DFT results

compound & symmetry & case & method & remark & result & measured \\
\hline
Ag1 S3 & Im-3m & - & GGA-PBE & - & lowest optical phonon at the zone centre (negative if imaginary) 112.3 cm⁻¹ & - \\
wurtzite indium monophosphide & - & - & GGA-PBE & - & volume 26.3 Å³ per atom & InP (F-43m): volume = 25.03 Å³/atom (diffraction) \\
ordered W$_{0.25}$Mo$_{0.75}$Se$_{2}$ & Pmm2 & +1.5% biaxial strain in the (010) plane, other dimensions held & r²SCAN+rVV10 & - & mean distance to the nearest neighbour 2.542 Å; shortest distance from W to its first shell of neighbours 2.538 Å; longest distance from W to its first shell of neighbours 2.545 Å & - \\
C1 Ge1 Si2 & Cm & - & r²SCAN & - & energy of formation 0.30 eV per atom & - \\
ZrS2 & - & sheet, +1.5% uniaxial strain along a shortest lattice vector & GGA-PBE & - & ionization potential 6.45 eV & - \\
Ca3 S1 Se2 & P-6m2 & P-6m2 order with 25% unlike pairs & HSE06@PBE & - & calculated band gap 3.03 eV & - \\
hafnium(IV) sulfide & - & isolated sheet, +2.25% biaxial strain in its plane & MS2 & - & hole mass (harmonic mean over directions) 0.280 m_e; energy relative to the unstrained cell 10.74 meV/atom; mean in-plane stress, positive in tension 2.096 N/m & - \\
ordered Cd$_{0.25}$Hg$_{0.75}$Te & P-4m2 & +3% shear strain between [100] and [001] & Stillinger-Weber (force field) & without LO-TO splitting & top optical phonon 193 cm⁻¹ & - \\
ordered MoS$_{1.5}$Te$_{0.5}$ & P-3m1 & P3m1 order with 5% unlike pairs & PET-OMAD-S (machine-learned potential) & doubtful: it includes the strain energy of another functional's geometry & energy of formation -0.74 eV per atom & - \\
Ru3 Ta1 & Pm-3m & +1.5% uniaxial strain along [110] & r²SCAN & - & volume 14.7 Å³ per atom & - \\
TaW3 & Cmmm & - & GGA-PBEsol & without LO-TO splitting & top optical phonon 212 cm⁻¹ & - \\
F1 S3 Sc1 Sr2 & I4mm & - & revPBE & - & calculated smallest direct gap 1.877 eV & - \\
AgCuPdSn & Pmm2 & - & r²SCAN & - & volume 16.3 Å³ per atom & - \\
N2 Ta1 W1 & Cm & - & GGA-PBE & - & density of states within about 0.2 eV of the Fermi level 0.515 states/eV per atom & - \\
SbAlP2 & Cm & - & GGA-PBEsol & - & energy of formation -0.06 eV per atom & - \\
ordered TiS$_{0.5}$Se$_{1.5}$ & - & isolated sheet, on the lattice of Sn2SSe3 & GGA-PBEsol & doubtful & mean electron mass 1.01 electron masses & - \\
Al2 As4 In3 Sb1 & Cm & - & HSE & - & calculated smallest direct gap 1.078 eV & - \\
SnGe2O6 & C2/c & +0.5% biaxial strain in the (001) plane & GGA-PBEsol & - & lattice constant a 10.10 Å; lattice constant b 9.083 Å; lattice constant c 5.609 Å; density 4.934 g/cm³; mean distance to the nearest neighbour 1.781 Å; shortest distance from Sn to its first shell of neighbours 1.993 Å & - \\
I2 K1 Tl1 & P-3m1 & - & GW (G₀W₀@PBE) & - & calculated band gap 4.56 eV & - \\
ordered Sr$_{0.5}$Ca$_{0.5}$Pt$_{5}$ & P6/mmm & - & PET-MAD-S 1.6 (machine-learned potential) & - & energy of formation -0.59 eV per atom & - \\
Al1 As5 Ga7 N3 & Cm & - & GGA-PBEsol & - & energy of formation -0.21 eV per atom & - \\
C15 TaV2 & Fd-3m & +3.6% biaxial strain in the (001) plane & PW91 & - & density of states within about 0.2 eV of the Fermi level 1.209 states/eV per atom; energy relative to the unstrained cell 25.31 meV/atom; mean in-plane stress, positive in tension 7.653 GPa & - \\
ordered Sn$_{0.75}$Ge$_{0.25}$O$_{2}$ & Pmm2 & - & HSE06@PBE & - & calculated band gap 2.62 eV & - \\
Nb1 S1 Se1 & P-3m1 & - & vdW-DF-cx & - & density of states within about 0.2 eV of the Fermi level 0.907 states/eV per atom & - \\
Bi1 Cu1 F4 & Cmmm & - & r²SCAN & doubtful & density of states within about 0.2 eV of the Fermi level 0.324 states/eV per atom & - \\
Cs2LaYZn2Te6 & C2/m & +2% uniaxial strain along [001], other dimensions held & GGA-PBE & - & mean electron mass 0.35 electron masses & - \\
Ge1 Hf2 O10 Zr2 & R-3m & - & MACE-MPA-0 (machine-learned potential) & without LO-TO splitting & top optical phonon 608 cm⁻¹ & - \\
perovskite potassium trifluoronickelate & Pm-3m & -0.8% biaxial strain in the (001) plane & HSE & doubtful & calculated band gap 0.00 eV & unstrained KNiF3 (cubic perovskite, Pm-3m): band gap = 6.2 eV (approximate value) \\
H1 I2 Na3 & P4/mmm & - & PET-OMat-S+D3(BJ) (machine-learned potential) & without LO-TO splitting & top optical phonon 895 cm⁻¹ & - \\
ordered Zr$_{0.5}$Ti$_{0.5}$O$_{2}$ & C2/m & +2.4% uniaxial strain along [010], other dimensions held & GGA-PBEsol & - & hole mass (harmonic mean over directions) 2.721 m_e; energy relative to the unstrained cell 5.914 meV/atom; uniaxial stress, positive in tension 6.290 GPa & - \\
Tl4NiF7 & F-43m & - & PBE+U & - & net moment 0.08 μB per atom & - \\
GeSiO4 & P21/c & - & GGA-PBE & - & volume 8.9 Å³ per atom & - \\